## SiC in P6̄m2
optB88-vdW results
remark: doubtful: it includes the strain energy of another functional's geometry
formation enthalpy: 1.17 eV per atom
lab value: SiC (F-43m): formation enthalpy = -73.1 kJ/mol (give or take 0.033, at 298 K)